Computed values

compound	space group	system	theory	remark	result	lab value
ordered Si$_{0.125}$Ge$_{0.875}$O$_2$	P1, No. 1	-	r²SCAN	-	static dielectric constant κ 7.0	-
ordered Si$_{0.5}$Sn$_{0.5}$	Cm, No. 8	-	LDA	without LO-TO splitting	maximum zone-center phonon frequency (no LO-TO splitting) 463 cm-1	-
Ga$_2$AlAs$_3$	P31m, No. 157	-	r²SCAN	-	CBM effective mass 0.09 m_e	-
Ce$_3$CrN	Pm$\bar{3}$m, No. 221	-	MACE-MPA-0 (machine-learned potential)	-	aggregate compressional wave velocity V$_P$ 3.941 km s⁻¹; v$_t$ (polycrystal) 2.131 km s⁻¹; θ$_D$^el 248.1 K	-
Sc$_4$HfCu	P4/mmm, No. 123	-	PET-OMat-S (machine-learned potential)	-	K$_0$ 64 GPa	-
NbTi2SiC4	P3m1	-	HISS	-	cell volume per atom 12.4 Å³ per atom	-
Ag$_2$CdGeTe$_2$Se$_2$	C2, No. 5	-	r²SCAN	-	ρ$_{calc}$ 5.792 g/cm^3; average nearest-neighbor distance ⟨d$_{NN}$⟩ 2.549 Å; lattice parameter a 13.77 Å; lattice constant b 6.134 Å; length of lattice vector c 6.107 Å; conventional-cell β 115.2 deg	-
NaAgAl$_2$S$_2$Te$_2$	C2, No. 5	-	r²SCAN+D3(BJ)-ATM	-	heat of formation -0.89 eV/atom	-
NaSrAs	F$\bar{4}$3m, No. 216	-	r²SCAN	-	cell volume per atom 31.1 Å³ per atom	NaSrAs (P-62m): volume = 27.04 Å³/atom (diffraction)
CuSiPS	R3m, No. 160	in the CuSiAsS lattice	HSE06	-	calculated bandgap energy 1.07 eV	-
VCr$_3$B$_2$	Fmm2, No. 42	+0.8% uniaxial deformation along [001]	r²SCAN	-	electronic DOS in a window of about ±0.2 eV centered on the Fermi energy 0.746 states/eV per atom; E(ε) − E(0) 0.784 meV/atom; axial stress under uniaxial loading (tensile positive) 3.394 GPa	-
BTeF	Amm2, No. 38	-	PBEsol+D3(BJ)	doubtful: it relaxed to a cell whose proportions differ from the given one's by over 8%	CBM effective mass 0.47 m_e	-
MgCd$_2$S$_3$	P3m1, No. 156	ε$_{biax}$ = +1.2% in the (0001) plane	PET-OMAD-S (machine-learned potential)	-	cell volume per atom 24.3 Å³ per atom	-
SrCa5O6	C2/m	-	WC	doubtful: it includes the strain energy of another functional's geometry	heat of formation -3.01 eV/atom	-
Hg3PbS4	P-43m	-	N12-SX	doubtful: the cell and its end members may not have kept one structure	mixing enthalpy with respect to F$\bar{4}$3m HgS and F$\bar{4}$3m PbS 20.59 meV/atom	-
Al$_3$P$_2$As	P3m1, No. 156	at a pressure of 1 GPa	GGA-PBEsol	without LO-TO splitting	maximum zone-center phonon frequency (no LO-TO splitting) 441 cm-1	-
Sc$_2$NS	R3m, No. 160	-	BEEF-vdW	-	electronic DOS in a window of about ±0.2 eV centered on the Fermi energy 0.480 states/eV per atom; ⟨v$_F$⟩ 3.236 10⁵ m/s	-
CsPSO$_2$	Immm, No. 71	-	GGA-PBEsol	doubtful: the cell and its end members may not have kept one structure	mixing enthalpy with respect to Immm CsPS$_3$ and Immm CsPO$_3$ 71.31 meV/atom	-
Ca2AuCu	Fm-3m	-	r²SCAN	-	cell volume per atom 22.8 Å³ per atom	-
As$_4$SiS$_8$	F$\bar{4}$3m, No. 216	at a pressure of 2 GPa	GGA-PBEsol	-	static dielectric constant κ 23.5	-
Ca$_4$MgZnP$_2$As$_2$	Cm, No. 8	-	HSE06	doubtful: it includes the strain energy of another functional's geometry	mixing enthalpy with respect to Cmc21 Ca$_2$MgPAs and Cmc21 Ca$_2$ZnPAs 2.937 meV/atom	-
Ti$_3$Mg$_2$	R$\bar{3}$m, No. 166	ε$_{biax}$ = -0.8% in the (0001) plane	WC	-	calculated bandgap energy 0.00 eV	-
SrAu$_3$Ga$_2$	P6/mmm, No. 191	-	GGA-PBEsol	-	C$_{33}$ 165.2 GPa; C$_{44}$ 33.91 GPa; intraband plasma frequency ω$_p$ (isotropic average) 5.563 eV; ω$_p$ (basal plane) 4.410 eV; bare c-axis plasma frequency ω$_p$,c 7.344 eV; direction-averaged ρλ 13.60 10⁻¹⁶ Ω m²	-
AgLaO$_2$	P6$_3$/mmc, No. 194	-	SCAN+rVV10	-	cell volume per atom 15.7 Å³ per atom	-